{"compound": "In2AlP2As", "space_group": "I-4m2", "system": "+1.6% biaxial strain in the (001) plane, other dimensions held", "method": "GFN1-xTB (tight binding)", "remark": "without LO-TO splitting", "ω_max(Γ) [cm^-1]": 338}
{"compound": "BaAuIn3", "space_group": "I4mm", "system": "-1% biaxial strain in the (110) plane", "method": "DFT-PBEsol", "remark": "without LO-TO splitting", "ω_max(Γ) [cm^-1]": 157}
{"compound": "InMg2NaSe4", "space_group": "I-42m", "method": "DFT-HSE06", "lattice parameter a [Å]": 6.241, "lattice parameter c [Å]": 11.67, "density ρ [g cm⁻³]": 3.671, "average distance from each atom to its closest neighbor [Å]": 2.619, "average distance d_avg from Se to the 4 nearest atoms [Å]": 2.649}
{"compound": "Cu2Ni3Co", "space_group": "P2/m", "method": "DFT-r2SCAN", "average volume per atom [Å^3/atom]": 10.9}
{"compound": "Al4GaInN2As4", "space_group": "Cm", "method": "DFT-PBEsol", "remark": "doubtful: it relaxed to a cell whose proportions differ from the given one's by over 8%", "near-Fermi-level density of states (DOS, window half-width ≈ 0.4 eV) [states/eV per atom]": 0.091, "mixing enthalpy with respect to P3m1 InAl2NAs2 and P3m1 GaAl2NAs2 [meV per atom]": -5.227}
{"compound": "HgGa3Ti4", "space_group": "I4/mmm", "method": "BEEF-vdW", "ΔE_f [eV per atom]": -0.27}
{"compound": "NbTaLa2S8", "space_group": "C2", "method": "PBEsol+DMFT", "largest screened d-shell local moment in the paramagnetic phase [μB]": 0.073, "largest equal-time local magnetic moment of any d shell [μB]": 1.629}
{"compound": "Pt3Au2La", "space_group": "Cmmm", "method": "BEEF-vdW", "ΔE_f [eV per atom]": -0.62}
{"compound": "Ag2SrSe2", "space_group": "P-3m1", "method": "DFT-PBEsol", "elastic modulus C13 [GPa]": 39.33, "elastic modulus C33 [GPa]": 85.90, "elastic modulus C44 [GPa]": 10.42, "ν (Hill average)": 0.362, "speed of sound (longitudinal, polycrystalline) [km/s]": 3.515, "S-wave velocity of the polycrystalline material [km/s]": 1.634}
{"compound": "CaMg2BN3", "space_group": "P63/mmc", "system": "(0001) biaxial strain, ε = -1%", "method": "LAK", "strain energy per atom [meV per atom]": 1.819, "⟨σ_∥⟩ (tension positive) [GPa]": -2.011}
{"compound": "HfCa6O8", "space_group": "Fm-3m", "method": "DFT (LDA)", "average volume per atom [Å^3/atom]": 13.8}
{"compound": "antifluorite potassium sulfide", "method": "DD-RSH-CAM", "computed minimum vertical band gap [eV]": 4.758}
{"compound": "Ba3GeSn2O9", "space_group": "P-3m1", "method": "DFT-HSE06", "ΔE_f [eV per atom]": -2.22}
{"compound": "Ge3As4", "space_group": "P63/m", "method": "DFT-r2SCAN", "computed band gap [eV]": 0.00}
{"compound": "Cr2MoRh9", "space_group": "P-3m1", "method": "DFT-HSE06", "remark": "doubtful", "ΔE_f [eV per atom]": -0.21}
{"compound": "SnTlBr3", "space_group": "R-3", "system": "in the TlSnCl3 lattice", "method": "rVV10", "remark": "without LO-TO splitting", "ω_max(Γ) [cm^-1]": 149}
{"compound": "ScLiK2I2Br4", "space_group": "I4/m", "system": "(110) biaxial strain, ε = -1.5%", "method": "DFT-r2SCAN", "strain energy per atom [meV per atom]": 1.606, "⟨σ_∥⟩ (tension positive) [GPa]": -0.548}
{"compound": "Al2Ga2N3As", "space_group": "Cmm2", "method": "vdW-DF-cx", "computed band gap [eV]": 0.00}
{"compound": "SrAgSCl", "space_group": "P4/nmm", "method": "PET-OMAD-S (machine-learned potential)", "elastic modulus C44 [GPa]": 16.98, "ν (Hill average)": 0.337, "speed of sound (longitudinal, polycrystalline) [km/s]": 3.718, "S-wave velocity of the polycrystalline material [km/s]": 1.843, "Debye temperature (elastic) [K]": 220.1}
{"compound": "B5N2SbPAs", "space_group": "Cm", "method": "BEEF-vdW", "ΔE_f [eV per atom]": 0.14}
{"compound": "AlYSi", "space_group": "P4/nmm", "method": "DFT-PBEsol", "average volume per atom [Å^3/atom]": 19.1, "experiment": "AlYSi (Cmcm): volume = 19.57 Å³/atom (diffraction)"}
{"compound": "SnMoS2Se2", "space_group": "P-6m2", "method": "BEEF-vdW", "remark": "doubtful: it relaxed to a cell whose proportions differ from the given one's by over 8%", "ΔE_f [eV per atom]": -0.30}
{"compound": "Ir2PtCu2Al3", "space_group": "Cmm2", "method": "DFT-HSE06", "computed band gap [eV]": 0.00}
{"compound": "A15 Nb3Pt", "space_group": "Pm-3n", "method": "DFT-r2SCAN", "average volume per atom [Å^3/atom]": 17.3, "experiment": "volume = 17.13 Å³/atom (diffraction)"}